Calculated properties

In2CH2 (space group P-3m1); DFT-r2SCAN; volume per atom 17.4 Å3/atom
PdNiSi2 (space group Pmm2); optB88-vdW; volume per atom 13.3 Å3/atom
ZrV2N3 (space group P4/nmm); DFT-PBEsol; volume per atom 9.8 Å3/atom
BaMg3S4 (space group P63/mmc); optB88-vdW; volume per atom 21.4 Å3/atom
Mo2N (space group R-3m), at 8 GPa; MACE-MPA-0 (machine-learned potential); volume per atom 11.6 Å3/atom; vs experiment: Mo2N (I41/amd) at ambient pressure: volume = 11.76 Å³/atom (diffraction)
IrV3 (space group Fm-3m); DFT-r2SCAN; volume per atom 13.3 Å3/atom; vs experiment: IrV3 (Pm-3n): volume = 13.70 Å³/atom (diffraction)
ordered W0.5Mo0.5Pt2 (space group P4/mmm), +1.6% strain applied along the [001] axis; EAM (force field); volume per atom 15.6 Å3/atom
RhNbTa2 (space group P4/mmm); DFT-r2SCAN; volume per atom 16.7 Å3/atom
Ta2TiC3 (space group C2/m); PET-OMAD-S (machine-learned potential); volume per atom 10.6 Å3/atom
BeTe (space group P4_2/mnm), +1% strain applied along the [110] axis; SevenNet-l3i5 (machine-learned potential); volume per atom 24.0 Å3/atom
SnTiO4 (space group I4_1md); MACE-MPA-0+D3(BJ) (machine-learned potential); volume per atom 11.4 Å3/atom
PtIn2 (space group Fm-3m), -1.2% biaxial strain in the (111) plane; DFT-HSE06; volume per atom 21.6 Å3/atom; vs experiment: unstrained PtIn2 (Fm-3m): volume = 21.48 Å³/atom (diffraction)
GaRu2Hf (space group P4/mmm); DFT-PBEsol; volume per atom 14.9 Å3/atom
Sc2Y2Se3S (space group Pm); DFT-PBEsol; volume per atom 20.8 Å3/atom
AgAl3As2Te2 (space group P-4m2), +1.6% biaxial strain in the (100) plane; DFT-r2SCAN; volume per atom 27.2 Å3/atom
Zr2N2Se (space group P6_3/mmc), at 4 GPa; DFT-r2SCAN; volume per atom 15.0 Å3/atom
Sn2HfGeP4 (space group Cm); DFT-HSE06; volume per atom 26.3 Å3/atom
Ga2PtNi3Ca4 (space group Cm); DFT-r2SCAN; volume per atom 19.8 Å3/atom
gamma′-Co3Ta; OFR2; volume per atom 11.6 Å3/atom; vs experiment: volume = 12.36 Å³/atom (diffraction)
GeClI (space group Pnma); r²SCAN+rVV10; volume per atom 30.2 Å3/atom
AuLaSb (space group P3m1); DFT-PBEsol; volume per atom 26.1 Å3/atom; vs experiment: AuLaSb (P63/mmc): volume = 26.13 Å³/atom (295 K, diffraction)
ordered Hg0.5Mg0.5Se (space group Pmc2_1), biaxial ε∥ = +2.4%, (001) plane; DFT-PBEsol; volume per atom 28.2 Å3/atom
PtSn2S3Se3 (space group Cm), biaxial ε∥ = +1%, (001) plane; rVV10; volume per atom 23.8 Å3/atom
TaSnS3Te (space group P3m1); SCAN+rVV10; volume per atom 22.6 Å3/atom
Al3Cu (space group C2/m); DFT-PBEsol; volume per atom 14.7 Å3/atom
NiHfGe (space group Pnma); DFT-PBEsol; volume per atom 14.9 Å3/atom
Ti3AuAl2 (space group P4/mmm); HSE12; volume per atom 16.1 Å3/atom
Ga2Al2PAsSb2 (space group Amm2); r²SCAN+D4; volume per atom 24.9 Å3/atom
elpasolite CuNaK2F6; MS1; volume per atom 14.1 Å3/atom
W2N (space group P6_3/mmc); PET-MAD-S 1.6 (machine-learned potential); volume per atom 12.1 Å3/atom
Ga4Ge4TeS3 (space group Pm); DFT (LDA); volume per atom 23.2 Å3/atom
Sr4GeS5 (space group I4); DFT-r2SCAN; volume per atom 26.6 Å3/atom